First-principles data

Task: estimate the SCAN result for BaPbSn2O6 (P4/mmm) (P4/mmm order with 33% unlike pairs) (remark: doubtful: it includes the strain energy of another functional's geometry).
Answer: E − E(Fm$\bar{3}$m ordering) 0.954 meV atom⁻¹

Task: estimate the PET-OMat-S (machine-learned potential) result for PdIrSi (P$\bar{6}$2m).
Answer: Hill-averaged shear modulus G$_{H}$ 49.12 GPa, polycrystalline Young's modulus (Hill) 136.8 GPa, C$_{11}$ 285.2 GPa, C$_{12}$ 236.4 GPa, C$_{13}$ 163.2 GPa and C$_{33}$ 242.4 GPa

Q: What does PET-MAD-S 1.6 (machine-learned potential) give for B1 lanthanum bismuthide (constrained to the LaSb lattice) (remark: without LO-TO splitting)?
A: The ω$_{max}$(Γ) is 103 cm⁻¹.

Q: What does PET-OMat-S (machine-learned potential) give for Ga$_{4}$Al$_{4}$N$_{7}$Sb (Cm)?
A: The Hill-averaged shear modulus G$_{H}$ is 70.40 GPa, the polycrystalline Young's modulus (Hill) is 174.3 GPa, the Poisson's ratio (Voigt–Reuss–Hill average) is 0.238, the longitudinal wave speed c$_{L}$ in a polycrystal is 6.486 km/s, the polycrystalline transverse sound velocity is 3.801 km/s and the θ$_{D}$ from the mean sound velocity is 534.7 K.

Task: estimate the GGA-PBEsol result for zinc blende ZnO.
Answer: bulk modulus K 145 GPa
Experiment gives ZnO (P63mc) a bulk modulus of 143 GPa.

Q: What does GGA-PBEsol give for BaPbSn$_{2}$S$_{4}$ (C2/m) ((010) plane strained biaxially by +1.5%)?
A: The strain energy is 2.846 meV atom⁻¹ and the average of the two in-plane principal stresses (tension taken as positive) is 1.171 GPa.

Q: What does PBEsol+D3(BJ) give for sodium iodide (I4$_{1}$/amd) (remark: doubtful: it includes the strain energy of another functional's geometry)?
A: The energy difference ΔE vs. the rock salt (B1) structure is 172.0 meV atom⁻¹.

Q: What does DFT-LDA give for Sc2GaAlO6 (R3)?
A: The electron effective mass m* is 2.37 m₀.